Crystal & Space group & System & Method & Remark & Result & experimental value \\
\hline
CuAuLi8 & I41/a & -0.5% biaxial strain in the (001) plane & r2SCAN & - & computed band gap 0.00 eV & - \\
orthorhombic V$_{2}$MoSn & No. 40 & - & SevenNet-0 (machine-learned potential) & - & lowest q = 0 optical phonon frequency ν$_{opt}$ (minus sign if imaginary) 65.02 cm⁻¹ & - \\
monoclinic C$_{10}$H$_{8}$I$_{2}$N$_{2}$Pt & No. 15 & under an applied pressure of 2 GPa & PET-OMat-S+D3(BJ) (machine-learned potential) & doubtful: it relaxed to a cell whose proportions differ from the given one's by over 8% & volume 11.2 Å³ per atom & C10H8I2N2Pt (C2/c) at ambient pressure: volume 13.24 Å³/atom (295 K, diffraction) \\
monoclinic C$_{6}$H$_{4}$Br$_{2}$S & No. 14 & under an applied pressure of 0.5 GPa & RS-DDH & - & computed min. direct gap 4.455 eV & - \\
monoclinic YCuPbS$_{3}$ & No. 11 & - & MS2 & doubtful: it includes the strain energy of another functional's geometry & E$_{f}$ -1.19 eV per atom & - \\
monoclinic C$_{10}$H$_{4}$I$_{2}$N$_{4}$S$_{4}$ & No. 14 & - & HISS & - & effective mass of electrons 1.18 m0 & - \\
orthorhombic ordered Cd$_{0.75}$Mg$_{0.25}$S$_{0.5}$Te$_{0.5}$ & No. 25 & - & MS2 & - & computed band gap 1.10 eV & - \\
tetragonal ordered Hf$_{0.5}$Zr$_{0.5}$IrCoIn & No. 115 & -2.4% isotropic strain within the (001) plane & PBEsol & doubtful & elastic strain energy 9.574 meV atom⁻¹ & - \\
orthorhombic Sc$_{2}$Te$_{3}$ & No. 70 & +1.5% isotropic strain within the (100) plane & HSE06 & - & a-axis length 8.226 Å; cell length b 11.89 Å; length of lattice vector c 25.15 Å; mass per unit volume 5.106 g/cm3; mean distance to the closest neighbouring atom 2.905 Å; minimum first-shell distance around Te 2.901 Å & Sc2Te3 (Fddd): a = 8.222, b = 11.629, c = 24.608 Å (298 K, diffraction, on the paper's own axes); unstrained Sc2Te3 (hexagonal): density 5.29 g/cm³ (298 K) \\
monoclinic ordered In$_{0.8}$Ga$_{0.2}$P$_{0.4}$Sb$_{0.6}$ & No. 5 & - & r2SCAN & - & volume 24.0 Å³ per atom & - \\
Pd3Cu7 & C2/m & - & MEAM (force field) & - & lowest q = 0 optical phonon frequency ν$_{opt}$ (minus sign if imaginary) 82.81 cm⁻¹ & - \\
hexagonal InGaSe$_{3}$ & No. 194 & - & MACE-MPA-0 (machine-learned potential) & without LO-TO splitting & highest Γ-point phonon frequency 234 cm⁻¹ & - \\
tetragonal K$_{2}$MnBr$_{4}$ & No. 139 & - & MACE-MPA-0 (machine-learned potential) & not the ground state & volume 34.3 Å³ per atom & - \\
Y3Co2Sn3 & C2/m & -2.25% biaxial strain in the (001) plane & PBEsol & - & density of electronic states g(E) within roughly 0.2 eV on either side of the Fermi level 0.673 states/eV per atom; elastic strain energy 13.08 meV atom⁻¹; mean in-plane normal stress in the tension-positive convention -4.357 GPa & - \\
Hg4Se3S & Cc & - & PET-MAD-S 1.6+D3(BJ) (machine-learned potential) & - & Hill-averaged shear modulus G$_{H}$ 10.33 GPa; VRH-averaged elastic modulus E 26.83 GPa; Γ-point frequency of the computational cell's topmost phonon branch 319.4 cm⁻¹; energy relative to the ordered Pm structure -0.595 meV atom⁻¹; polycrystalline Poisson's ratio ν (Hill average) 0.298 & - \\
tetragonal EuCo$_{4}$P$_{3}$ & No. 123 & +2% biaxial strain parallel to (001), zero out-of-plane strain & HSE06 & - & density of electronic states g(E) within roughly 0.2 eV on either side of the Fermi level 0.283 states/eV per atom; spin polarization P close to the Fermi level 13.14 %; maximum site-projected spin moment 6.921 μ_B; elastic strain energy 13.41 meV atom⁻¹; mean in-plane normal stress in the tension-positive convention 7.608 GPa & - \\